Calculated properties

1. B2 rhodium aluminide (Pm-3m, No. 221), under 10 GPa: r²SCAN density of states within about 0.2 eV of the Fermi level 0.218 states/eV per atom, mean Fermi velocity 6.503 10⁵ m/s, melting point 3184 K; vs experimental value: RhAl (Pm-3m) at ambient pressure: melting point 2333 K (phase-diagram study by thermal analysis)
2. BiGa$_3$Tl$_3$Li (P4mm, No. 99), +3.6% shear deformation between [110] and [001]: revPBE+D3(BJ) density of states within about 0.2 eV of the Fermi level 0.261 states/eV per atom
3. W5Mo3 (P2), +1.12% shear strain between [001] and [010]: r²SCAN density of states within about 0.2 eV of the Fermi level 0.448 states/eV per atom, energy relative to the unstrained cell 0.885 meV/atom, shear stress 1.599 GPa
4. Sn2Si3 (Cm), -2% biaxial strain in the (001) plane: GGA-PBE (remark: doubtful) density of states within about 0.2 eV of the Fermi level 0.099 states/eV per atom
5. Co$_4$GeSi$_3$ (Pm, No. 6), in the Pt$_4$GeSi$_3$ lattice: SCAN density of states within about 0.2 eV of the Fermi level 0.771 states/eV per atom
6. SnMn$_3$ (P6$_3$/mmc, No. 194): r²SCAN+rVV10 density of states within about 0.2 eV of the Fermi level 0.952 states/eV per atom, spin polarisation near the Fermi level -13.45 %, largest spin moment on one atom 2.798 μB; vs experimental value: ordered moment 3 μB (for Mn, by neutron diffraction)
7. Be2TaScSn2 (P-3m1), at 4 GPa: GGA-PBEsol density of states within about 0.2 eV of the Fermi level 0.264 states/eV per atom
8. VTiSi$_2$ (Pmmm, No. 47): GGA-PBE density of states within about 0.2 eV of the Fermi level 0.728 states/eV per atom, mean Fermi velocity 3.711 10⁵ m/s
9. GeSb$_2$SeTe$_3$ (R3m, No. 160): r²SCAN (remark: doubtful) density of states within about 0.2 eV of the Fermi level 0.249 states/eV per atom
10. Nb$_3$Ta$_2$N$_5$ (R-3m, No. 166): GGA-PBE density of states within about 0.2 eV of the Fermi level 0.417 states/eV per atom
11. BaNiS2 (P4/nmm): RPBE (remark: doubtful) density of states within about 0.2 eV of the Fermi level 0.483 states/eV per atom
12. strontium copper tungstate (Sr$_2$CuWO$_6$) (Fm-3m, No. 225): AM05 (remark: doubtful: the run may have ended in a false, metastable or unconverged electronic or spin state) density of states within about 0.2 eV of the Fermi level 0.379 states/eV per atom, largest spin moment on one atom 0.000 μB; vs experimental value: Sr2CuWO6 (I4/m): ordered moment 0.57 μB (for Cu, at 3 K, by neutron diffraction, on a powder)
13. AuPdCoFe$_3$ (Amm2, No. 38): GGA-PBE density of states within about 0.2 eV of the Fermi level 0.726 states/eV per atom, spin polarisation near the Fermi level -55.62 %, largest spin moment on one atom 2.883 μB
14. TaNbCN (R3m): revTPSS density of states within about 0.2 eV of the Fermi level 0.291 states/eV per atom, mean Fermi velocity 7.872 10⁵ m/s
15. TaTiC$_2$ (P4/mmm, No. 123): r²SCAN density of states within about 0.2 eV of the Fermi level 0.280 states/eV per atom, mean Fermi velocity 7.212 10⁵ m/s
16. Pd2IrNiGe2 (P-6m2): optB86b-vdW density of states within about 0.2 eV of the Fermi level 0.501 states/eV per atom
17. Ru$_3$NbTa$_2$ (P4/mmm, No. 123): GGA-PBEsol density of states within about 0.2 eV of the Fermi level 0.785 states/eV per atom, Drude plasma energy (mean over directions) 4.654 eV, Drude plasma energy (in the basal plane) 4.879 eV, Drude plasma energy (along c) 4.167 eV, resistivity times mean free path, ρλ (mean over directions) 10.70 10⁻¹⁶ Ω m², resistivity times mean free path, ρλ (in the basal plane) 10.44 10⁻¹⁶ Ω m²
18. GaNb$_3$ (Pm-3n, No. 223), in the V$_3$Ga lattice: RPBE density of states within about 0.2 eV of the Fermi level 1.013 states/eV per atom
19. GaTlPAs (R3m, No. 160), in the InGaPAs lattice: GGA-PBE (remark: doubtful) density of states within about 0.2 eV of the Fermi level 0.049 states/eV per atom
20. MoW$_2$Si$_6$ (C2/m, No. 12), biaxially strained by +1% in the (010) plane: rev-vdW-DF2 density of states within about 0.2 eV of the Fermi level 0.096 states/eV per atom
21. WTaS$_2$Se$_2$ (P-6m2, No. 187): r²SCAN density of states within about 0.2 eV of the Fermi level 0.417 states/eV per atom
22. PbGeSe$_3$ (P3m1, No. 156), biaxially strained by -1.5% in the (0001) plane: r²SCAN+rVV10 (remark: doubtful: it relaxed to a cell whose proportions differ from the given one's by over 8%) density of states within about 0.2 eV of the Fermi level 0.258 states/eV per atom, energy relative to the unstrained cell 2.757 meV/atom, mean in-plane stress, positive in tension -1.208 GPa
23. Pd$_2$Lu$_2$Si (P4/mbm, No. 127): r²SCAN density of states within about 0.2 eV of the Fermi level 0.452 states/eV per atom
24. Cd2Na (P63/mmc), at 6 GPa: GGA-PBE density of states within about 0.2 eV of the Fermi level 0.304 states/eV per atom